First-principles data

Calculations on tetragonal strontium hafnium oxide ((110) in-plane biaxial strain of -0.75%) with r2SCAN meta-GGA (remark: without LO-TO splitting) yield a highest optical phonon frequency at Γ of 846 cm⁻¹.
Calculations on Na4Hg4TeSe3 (Cm) with DFT (PBEsol) (remark: doubtful) yield a mean clamped-ion dielectric constant of 7.814 and a mean long-wavelength refractive index of 2.795.
Calculations on Ti3Pd2Zn (P4mm, No. 99) with r2SCAN meta-GGA yield an E_form of -0.47 eV atom⁻¹.
Calculations on MgZrPdCu (F-43m, No. 216) with HSEsol+SOC yield a N(E) within ~0.2 eV of E_F of 0.683 states/eV per atom and an average Fermi velocity of 4.579 10⁵ m/s.
With HSE03, we obtain for CdZnO2 (Pmn21, No. 31) a calculated band-gap energy of 1.37 eV.
Calculations on AgInBr2I2 (P1) with HSE06 hybrid DFT yield a calculated band-gap energy of 3.16 eV.
With PET-OMAD-S (machine-learned potential), we obtain for Mg4RhPd (P4/mmm, No. 123) a minimum optical phonon frequency ω_min at the Γ point (imaginary modes negative) of 60.79 cm⁻¹.
With PET-MAD-S 1.6 (machine-learned potential), we obtain for wurtzite gallium monophosphide ((11-20) in-plane biaxial strain of +3%) a V/N of 21.2 Å3/atom. In the lab, unstrained GaP (F-43m) shows a volume of 20.24 Å³/atom (diffraction).